First-principles data

formula & space group & system & expt. & theory & remark & result \\
\hline
La2Ni2O3N & Fmmm & - & - & GAM & - & density of electronic states g(E) within roughly 0.4 eV on either side of the Fermi level 0.542 states/eV per atom; spin polarization near EF -34.93 %; largest local magnetic moment (spin contribution) 0.419 μ_B \\
rhombohedral Ca2Pt3Zn & R-3m, no. 166 & - & - & HSE06 & without LO-TO splitting & maximum zone-center phonon frequency (no LO-TO splitting) 238 cm^-1 \\
orthorhombic Ag2Al5Cu2In3 & Fmm2, no. 42 & - & - & r²SCAN & - & average nearest-neighbor distance around Al (CN = 10) 2.886 Å \\
orthorhombic Ag4AuPd3Sc4 & Imm2, no. 44 & - & - & LAK & doubtful: it includes the strain energy of another functional's geometry & ScAuAg–ScPdAg mixing energy (I4mm endmembers as reference) -1.870 meV atom⁻¹ \\
trigonal AsB6P2Sb3 & P3m1, no. 156 & (10-10) in-plane biaxial strain of -1.6% & - & r²SCAN & - & volume 14.8 Å^3/atom \\
monoclinic Cd5S3Se2TeZn & Cm, no. 8 & - & - & mBEEF & doubtful: it includes the strain energy of another functional's geometry & Cd5ZnS4Se2–Cd5ZnTe4Se2 mixing energy (Cm endmembers as reference) 24.64 meV atom⁻¹ \\
orthorhombic Au2K2SSe & Pmc2_1, no. 26 & - & - & PET-MAD-S 1.6 (machine-learned potential) & - & volume 32.2 Å^3/atom \\
La3As2S & P-3m1 & - & - & PBEsol & - & intrinsic resistivity at 300 K 25.1 μΩ cm \\
orthorhombic BaCdMgTe3 & Cmcm, no. 63 & - & - & HSE06 & - & calculated smallest direct gap 1.675 eV \\
trigonal LuPd2Sb2Zr & P-3m1, no. 164 & - & - & LDA & - & volume 19.4 Å^3/atom \\
tetragonal FeTa5 & P4/mmm, no. 123 & +2.4% equibiaxial strain in (100), other strain components zero & - & HSE06 & - & lowest zone-centre optic mode frequency (negative when imaginary) -65.38 cm^-1 \\
tetragonal In2LiSbTe2 & I-4m2, no. 119 & (110) in-plane biaxial strain of -1.5% & - & HSE06 & - & strain perpendicular to the (110) plane 1.540 % \\
cubic Ag3Pd & Pm-3m, no. 221 & - & - & PBEsol & - & λep 0.095; 300 K electron mean free path 51.59 nm \\
rhombohedral BaInRhSn & R3m, no. 160 & - & - & rev-vdW-DF2 & - & volume 29.2 Å^3/atom \\
tetragonal O3SZn4 & I-42m, no. 121 & under an applied pressure of 12 GPa & - & PBEsol & - & lowest zone-centre optic mode frequency (negative when imaginary) 96.64 cm^-1 \\
hexagonal GaIrZn & P-62m, no. 189 & - & - & r2SCAN-L & - & density of electronic states g(E) within roughly 0.2 eV on either side of the Fermi level 0.379 states/eV per atom \\
orthorhombic LiZr3 & Cmcm, no. 63 & - & - & r²SCAN & - & lowest zone-centre optic mode frequency (negative when imaginary) 28.89 cm^-1 \\
hexagonal AuPbPr & P6_3mc, no. 186 & - & - & PBEsol+SOC & - & calculated VBM–CBM gap 0.00 eV \\
orthorhombic AgLaSSe2Sr & Cmcm, no. 63 & - & - & r²SCAN & - & lowest zone-centre optic mode frequency (negative when imaginary) 49.01 cm^-1 \\
orthorhombic In2RhY & Cmcm, no. 63 & (100) in-plane biaxial strain of +0.8% & - & PBEsol & - & volume 21.2 Å^3/atom \\
cubic NiPt7 & Fm-3m, no. 225 & - & - & r2SCAN+rVV10 & - & volume 14.7 Å^3/atom \\
monoclinic C4Ca3Co & C2/m, no. 12 & - & - & HSE06 & - & θD^el 402.8 K \\
HgTe & P3221 & - & HgTe (F-43m): Poisson's ratio 0.344 (isotropic average of measured elastic constants), longitudinal speed of sound 2.76 km/s (298 K), Debye temperature 141.5 K & PBEsol & - & elastic modulus C33 56.26 GPa; elastic modulus C44 18.09 GPa; VRH Poisson's ratio 0.298; longitudinal acoustic velocity (polycrystalline average) 2.377 km s⁻¹; vt (polycrystal) 1.274 km s⁻¹; θD^el 136.4 K \\
Hf3TaCN3 & P3m1 & - & - & PET-OMat-S (machine-learned potential) & - & ΔHf -1.37 eV atom⁻¹ \\
Sr3PbTe4 & Pmmm & - & - & r²SCAN & - & volume 37.1 Å^3/atom \\
monoclinic Hg2PbSSeTe & P2_1, no. 4 & - & - & HLE17 & - & hole effective mass mh* harmonically averaged over directions 1.450 m_0 \\
cubic Ba2HgIn & Fm-3m, no. 225 & - & - & HSE06 & - & lowest zone-centre optic mode frequency (negative when imaginary) 40.53 cm^-1 \\
rhombohedral As2STe2 & R-3m, no. 166 & under an applied pressure of 4 GPa & - & ωB97X & - & calculated VBM–CBM gap 4.53 eV \\
monoclinic Ag2HgSSe3Sn & Cm, no. 8 & - & - & PET-OMAD-S (machine-learned potential) & - & shear modulus (VRH average) 13.23 GPa; Hill Young's modulus EH 36.58 GPa; VRH Poisson's ratio 0.382; longitudinal acoustic velocity (polycrystalline average) 3.316 km s⁻¹; vt (polycrystal) 1.447 km s⁻¹; θD^el 163.4 K \\
monoclinic Ag2B2S2SeTe & C2, no. 5 & - & - & M08-SO & - & calculated VBM–CBM gap 4.12 eV \\
fluorite CaF2 & - & under uniaxial strain of +2% in the [110] direction & unstrained CaF2 (fluorite, Fm-3m): highest zone-centre phonon 320 cm⁻¹ (Raman spectroscopy) & r²SCAN & without LO-TO splitting & maximum zone-center phonon frequency (no LO-TO splitting) 330 cm^-1 \\
monoclinic GeO6Si2 & Cc, no. 9 & - & - & LDA & doubtful: it includes the strain energy of another functional's geometry & ΔHf -2.70 eV atom⁻¹ \\